Calculated properties

[HSE06] BN [F-43m]: elastic tensor component C33 = 841 GPa, elastic tensor component C44 = 482 GPa, elastic tensor component C66 = 482 GPa; vs observed: C44 = 480 GPa (cubic)
[MS2] rutile ZnF2 [P42/mnm]: elastic tensor component C33 = 204 GPa, elastic tensor component C44 = 34.8 GPa, elastic tensor component C66 = 79.8 GPa; vs observed: C33 = 192.2 GPa, C44 = 39.5 GPa, C66 = 80.7 GPa
[r²SCAN+D3] TbB4 [P4/mbm]: elastic tensor component C33 = 468 GPa, elastic tensor component C44 = 123 GPa, elastic tensor component C66 = 144 GPa
[r²SCAN+D3] tetragonal zircon BiVO4 [I41/amd]: elastic tensor component C33 = 292 GPa, elastic tensor component C44 = 38.2 GPa, elastic tensor component C66 = 8.8 GPa
[PBE] α-NbO2 [I4_1/a]: elastic tensor component C33 = 352 GPa, elastic tensor component C44 = 84.0 GPa, elastic tensor component C66 = 54.6 GPa; vs observed: C33 = 388 GPa (single crystal, 293 K), C44 = 94 GPa (low-temperature phase (distorted rutile), single crystal, low temperature), C66 = 57 GPa (single crystal, 293 K)
[r²SCAN+D4] WZnO4 [P2/c]: elastic tensor component C33 = 306 GPa, elastic tensor component C44 = 69.6 GPa, elastic tensor component C66 = 29.6 GPa
[RPBE] IrNb [P4/mmm]: elastic tensor component C33 = 423 GPa, elastic tensor component C44 = 127 GPa, elastic tensor component C66 = 47.5 GPa
[PBE0] ferroelectric NbLiO3 [R3c]: elastic tensor component C33 = 243 GPa, elastic tensor component C44 = 56.0 GPa, elastic tensor component C66 = 72.8 GPa; vs observed: C33 = 245 GPa (single crystal, constant field), C44 = 60 GPa (single crystal), C66 = 71.67 GPa (single crystal, constant electric field, Brillouin scattering)
[r²SCAN+D3] Rh [Fm-3m]: elastic tensor component C33 = 465 GPa, elastic tensor component C44 = 206 GPa, elastic tensor component C66 = 206 GPa; vs observed: C44 = 184.1 GPa (single crystal, 300 K)
[LAK] NaCl: elastic tensor component C33 = 70.2 GPa, elastic tensor component C44 = 14.1 GPa, elastic tensor component C66 = 14.1 GPa; vs observed: C44 = 12.6 GPa (rocksalt, single crystal, adiabatic), C66 = 12.8 GPa (single crystal)
[r²SCAN+rVV10] IrAs3 [Im-3]: elastic tensor component C33 = 291 GPa, elastic tensor component C44 = 92.5 GPa, elastic tensor component C66 = 92.5 GPa
[LDA] gray As: elastic tensor component C33 = 66.7 GPa, elastic tensor component C44 = 56.8 GPa, elastic tensor component C66 = 55.8 GPa; vs observed: C33 = 58.7 GPa (single crystal, ultrasonic pulse echo), C44 = 22.5 GPa (trigonal, single crystal, 298 K), C66 = 50 GPa (single crystal, ultrasonic pulse echo)